Compound & Space group & Case & observed & Theory & Remark & Result \\
\hline
CsTlTaCl6 & #156 & +1.5% biaxial strain parallel to (0001) & - & MACE-MPA-0 (machine-learned potential) & doubtful: it relaxed to a cell whose proportions differ from the given one's by over 8% & strain energy E_s 1.549 meV per atom; mean in-plane stress σ_∥ (positive = tensile) 0.462 GPa \\
A-type gadolinium oxide & - & +1% biaxial strain parallel to (10-10) & unstrained Gd2O3 (Ia-3): band gap 5.4 eV (at an unstated temperature) & HSE06 & doubtful: the k-points may have missed a band edge, or a crossing of bands & calculated electronic band gap 5.52 eV \\
CoAg7 & #139 & - & - & EAM (force field) & - & volume 16.4 Å³/atom \\
Sr4GeSeBr2 & #10 & - & - & r2SCAN & - & E_form -1.78 eV atom⁻¹ \\
beta-cristobalite silica & #122 & +4.5% shear, axes [100] and [001] & - & CHGNet 0.3.0 (machine-learned potential) & - & strain energy E_s 1.731 meV per atom; shear stress σ_s 0.947 GPa \\
CePdIn2 & #63 & - & saturation moment per atom 0.4 μB (powder, 4.2 K, Faraday balance) & PBEsol & - & magnetic moment per atom 0.14 μB per atom \\
V2Re2Mo3 & #12 & - & - & r2SCAN & - & E_form -0.18 eV atom⁻¹ \\
V2GaS4 & #141 & under uniaxial strain of +2% in the [110] direction & - & HISS & - & maximum atom-resolved spin moment 2.466 Bohr magnetons \\
Li2TlGaSe4 & #121 & +1.5% shear, axes [001] and [110] & - & EV93 & - & calculated min. direct gap 1.178 eV \\
LaYbH2O4 & #6 & -2.4% biaxial strain parallel to (100) & - & r2SCAN+rVV10 & - & volume 11.3 Å³/atom \\
RhPt6Ag3 & #156 & - & - & AM05 & doubtful: it includes the strain energy of another functional's geometry & E_form 0.05 eV atom⁻¹ \\
NaZn4As3 & R-3m & +0.8% uniaxial strain along [11-20] & - & PBEsol & - & DOS within ~0.2 eV of E_F 0.059 states/eV per atom; strain energy E_s 0.256 meV per atom; uniaxial stress (tension positive) 0.641 GPa \\
MgZn3STe3 & Amm2 & +2% uniaxial strain along [100] & - & HSE06 & - & electron band mass 0.16 m_0 \\
ZrSn2Te6 & #164 & - & - & SG4 & - & DOS within ~0.2 eV of E_F 0.388 states/eV per atom \\
FePtAl2 & #123 & - & - & HSE12s & - & Debye temperature Θ_D from the average sound velocity 456.5 K \\
Cr2Ni2AgAu3 & #69 & - & - & LDA & doubtful: it includes the strain energy of another functional's geometry & E_form 0.29 eV atom⁻¹ \\